DFT results

| compound | symmetry | case | method | remark | calculated VBM–CBM gap [eV] | expt. |
|---|---|---|---|---|---|---|
| AgCu3In3 | I4mm, tetragonal | - | HSE12s | doubtful: it relaxed to a cell whose proportions differ from the given one's by over 8% | 0.00 | - |
| Cd4Hg3S6Se | R3m, rhombohedral | - | OFR2 | doubtful: the gap is so narrow that the bands may be crossed or inverted | 0.10 | - |
| rhombohedral Al4C3 | R-3m, rhombohedral | under +3.38% shear between [0001] and [11-20] | HSE06 hybrid DFT | - | 2.10 | unstrained Al4C3 (R-3m): band gap 2.0 eV (approximate value) |
| I | I4/mmm, tetragonal | pressure: 4 GPa | DFT-LDA | - | 0.00 | I (Cmce) at ambient pressure: band gap 1.3 eV |
| MnNi3Pt | I4mm, tetragonal | - | HSEsol | not the ground state | 0.00 | - |
| C20H16Cl4Cu4N4 | P-1, triclinic | - | HSE06+D3(BJ) | - | 2.66 | - |
| TiFeNi2 | I4/mmm, tetragonal | with the lattice vectors of TiFePt2 | PBEsol+SOC | doubtful | 0.00 | - |
| Co8Al | I4/mmm, tetragonal | NM calculation | DFT (PBEsol) | - | 0.00 | - |
| Bi2O2Te | I4/mmm | - | HSE06 hybrid DFT | - | 0.31 | - |
| GeTiSe3 | R-3, rhombohedral | pressure: 1.5 GPa | PBEsol+DMFT | - | 0.00 | - |
| Cd2SnGeAs4 | Fmm2, orthorhombic | - | DFT (PBEsol) | - | 0.00 | - |
| C5H13Cl3N2Mg | P21 | - | DD-r2SCANH | - | 9.14 | - |
| TlSe-type InGaSe2 | I4/mcm | started as I4cm | HSE06 hybrid DFT | - | 0.00 | - |
| C4H10N2O4 | Pccn | +1% biaxial strain in the (010) plane | HSE06+D3(BJ) | - | 7.01 | - |
| LiAgBa2Te2F2 | P-4m2 | - | r2SCAN meta-GGA | - | 2.51 | - |
| TiPtGe | P-43m | - | WC | - | 0.00 | - |
| CaTiMnP2 | I-4m2, tetragonal | - | DFT (PBEsol) | - | 0.00 | - |
| AuCu3Sn4 | C2/m | -1.6% biaxial strain in the (100) plane | r2SCAN meta-GGA | - | 0.00 | - |
| EuAgTeF | P4/nmm, tetragonal | - | r2SCANh | - | 1.39 | - |
| Sn5S4Se6 | C2/m, monoclinic | - | r2SCAN0 | - | 2.42 | SnS0.8Se1.2 (alloy, P-3m1): band gap 1.53 eV (300 K, piezoreflectance) |
| HfNbCSi | R3m, rhombohedral | - | DFT (PBEsol) | - | 0.00 | - |
| KVHFBr2 | Pmmm, orthorhombic | with the lattice vectors of KVHFCl2 | TASK | - | 0.00 | - |
| Zn3Se2Te | I-4m2, tetragonal | uniaxial strain ∥ [100]: +3% | r2SCAN meta-GGA | - | 1.48 | - |
| Rh5GaAs | P4/mmm, tetragonal | with the lattice vectors of Pt5GaAs | WC | - | 0.00 | - |
| Mg3FeO4 | Cmmm, orthorhombic | - | N12-SX | not the ground state | 3.55 | - |
| Co2PdPtNi5 | P1, triclinic | - | HSEsol | - | 0.00 | - |
| Zr4Ti2TaBi | Amm2, orthorhombic | - | HSE12s | - | 0.00 | - |
| V2MoO8 | Cmm2, orthorhombic | -1% equibiaxial strain in (010) | r2SCAN meta-GGA | - | 1.08 | - |
| Cu2HgSiS2TeSe | P1, triclinic | - | r2SCAN meta-GGA | - | 0.41 | - |
| Ni3Bi | I4/mmm, tetragonal | - | OFR2 | - | 0.00 | - |
| Zr5Ru4In | P4/mmm, tetragonal | uniaxial strain ∥ [100]: +2.4% | DFT (PBEsol) | - | 0.00 | - |
| TaCo | Pmma, orthorhombic | - | HSE06 hybrid DFT | - | 0.00 | - |